Compound	Symmetry	Case	Method	Theoretical band gap [eV]	observed
HfZr3STe7	P3m1	(0001)-plane biaxial strain: +1.6%, cell clamped out of plane	HSE06+D3(BJ)	0.00	-
Hf3Pb2	P4/mbm	-	r²SCAN	0.00	-
Mg2NbN3	C2/c	-	HSE06	2.37	-
Ag4Zn3	I4/mmm	-	PBEsol	0.00	-
Co4FePtNi12	P-1	-1% uniaxial deformation along [100]	r²SCAN	0.00	-
Ca3Ga3Si2SbO14	P321	biaxially strained by +3% in the (0001) plane	mBEEF	4.15	-
LaAuTe2	Pc	-	r²SCAN	1.49	-
C20H17ClN2O4	P1	at a pressure of 8 GPa	vdW-DF-cx	2.92	-
HgZn4Te5	R3m	-	SCAN	0.52	-
AgCu5	P-62m	-	BLYP	0.00	-
CsTlHg2Sb2	P-3m1	-	HSE06	0.00	-
C2H2BClF3N	P-1	-	LDA	4.40	-
stillwellite-type PbBPO5	-	biaxially strained by +2.4% in the (10-10) plane	r²SCAN	4.83	-
Ba2SrCaS4	P2/m	-	HSE06	3.14	-
Cs2CoSeSF	Cm	-	HSE06	1.99	-
Ag2Mo2O7	P-1	biaxially strained by +2% in the (100) plane	r2SCANh	3.15	unstrained Ag2Mo2O7 (P-1): band gap = 2.63 eV (diffuse reflectance)